Task: estimate the vdW-DF3-opt2 result for a substitutional I impurity at the S site in a sheet of zirconium disulfide (1 in 24).
Answer: calculated widest gap near the Fermi level 1.091 eV and calculated gap between filled and empty levels 0.000 eV

Task: estimate the HSE06 result for a substitutional Zn impurity at the Cd site (next to 4 Te) in PbCd₂STe₂ (space group P3m1, no. 156) (1 in 8).
Answer: calculated widest gap near the Fermi level 1.690 eV and calculated gap between filled and empty levels 1.690 eV

Task: estimate the GW (G0W0 from PBEsol) result for SrCaTi₂O₆ (space group Pmc2₁, no. 26).
Answer: calculated widest gap near the Fermi level 4.156 eV and calculated gap between filled and empty levels 4.156 eV

Task: estimate the mTASK result for a substitutional Si impurity at the As site (site 1 of 2) in ordered AlAs₀.₄Sb₀.₆ (space group Cm, no. 8) (1 in 6).
Answer: calculated widest gap near the Fermi level 2.092 eV and calculated gap between filled and empty levels 0.000 eV

Q: What does PBEsol give for In2GaBP4 (space group Pm)?
A: The calculated widest gap near the Fermi level is 0.260 eV and the calculated gap between filled and empty levels is 0.260 eV.

Task: estimate the HSE06 result for a substitutional Cd impurity at the Ag site (site 2 of 2) in Sc₃PdAg₃O₈ (space group C2/m, no. 12) (1 in 6) (remark: doubtful: the cells may differ in a second way, such as a distortion that only some of them made, so their differences needn't come from the stated change).
Answer: calculated widest gap near the Fermi level 1.285 eV

Q: What does HSE06 give for a neutral N vacancy (site 1 of 6) in Mg3Y2Si3N8 (space group Pm) (32-atom cell) (remark: doubtful)?
A: The calculated widest gap near the Fermi level is 0.838 eV.

Q: What does HSE06 give for calcium pyrotantalate (space group Fd3̄m, no. 227)?
A: The calculated widest gap near the Fermi level is 3.786 eV and the calculated gap between filled and empty levels is 3.786 eV.

Task: estimate the r2SCAN result for MgCuP (space group F4̄3m, no. 216).
Answer: calculated widest gap near the Fermi level 1.158 eV and calculated gap between filled and empty levels 1.158 eV

Q: What does PBEsol give for HgZn₂SSe₂ (space group Imm2, no. 44)?
A: The calculated widest gap near the Fermi level is 0.379 eV and the calculated gap between filled and empty levels is 0.379 eV.

Task: estimate the HSE06 result for InGaAl₃N₅ (space group Cm, no. 8).
Answer: calculated widest gap near the Fermi level 3.124 eV and calculated gap between filled and empty levels 3.124 eV

Q: What does GW (G0W0 from r2SCAN) give for Sc₂InN₃ (space group Pmmm, no. 47)?
A: The calculated widest gap near the Fermi level is 1.734 eV and the calculated gap between filled and empty levels is 1.734 eV.

Task: estimate the HSE06 result for B20 RuGe (space group P2₁3, no. 198).
Answer: calculated widest gap near the Fermi level 0.643 eV and calculated gap between filled and empty levels 0.643 eV
Experimentally, RuGe (P213) has a band gap of 0.15 eV (B20 cubic, ceramic, electrical resistivity).

Task: estimate the HSE12 result for pseudobrookite-type magnesium dititanate.
Answer: calculated widest gap near the Fermi level 5.096 eV and calculated gap between filled and empty levels 5.096 eV
Experiment gives it a band gap of 3.6 eV (298 K).

Task: estimate the HSE06 result for Se substituting for Zn in spinel ZnGa2O4 (space group Fd-3m) (1 in 4).
Answer: calculated widest gap near the Fermi level 2.093 eV and calculated gap between filled and empty levels 2.093 eV

Q: What does HSE06 give for Lu2MnSe4 (space group Fd-3m)?
A: The calculated widest gap near the Fermi level is 1.760 eV, the calculated gap between filled and empty levels is 1.760 eV and the largest spin moment on one atom is 4.585 μB.